First-principles data

When Cu4Co4Pt2MnNi (I4/mmm, #139) is calculated with PBEsol+SOC, the total magnetic moment per atom is 0.96 μB per atom.

When Rh4Fe (I4/m, #87) is calculated with r²SCAN (remark: not the ground state), the total magnetic moment per atom is 0.84 μB per atom.

We ran LAK on Cu3Au-type Mn3Ge and found that its total magnetic moment per atom is 2.94 μB per atom. Experiment gives Mn3Ge (D0_22, I4/mmm) a saturation moment per atom of 0.23 μB (298 K, composition Mn3.4Ge).

We ran HISS on Ba2EuCaMg2 (I4/mmm, #139) (remark: not the ground state) and found that its total magnetic moment per atom is 1.25 μB per atom.

We ran LDA on Ni2Ag3 (R-3m, #166) (remark: doubtful) and found that its total magnetic moment per atom is 0.09 μB per atom.

When L10 NiFe (P4/mmm) (+1.5% uniaxial strain along [100]) is calculated with optPBE-vdW, the total magnetic moment per atom is 1.63 μB per atom. When unstrained NiFe (alloy, Fm-3m) is measured, the saturation moment per atom is 1.64 μB (magnetic induction).

When Cd2Fe3Si (R-3m) (+2.4% biaxial strain in the (0001) plane, other dimensions held) is calculated with r²SCAN, the total magnetic moment per atom is 1.28 μB per atom.

When VRh (Pm-3m, #221) is calculated with PBEsol, the total magnetic moment per atom is 0.80 μB per atom.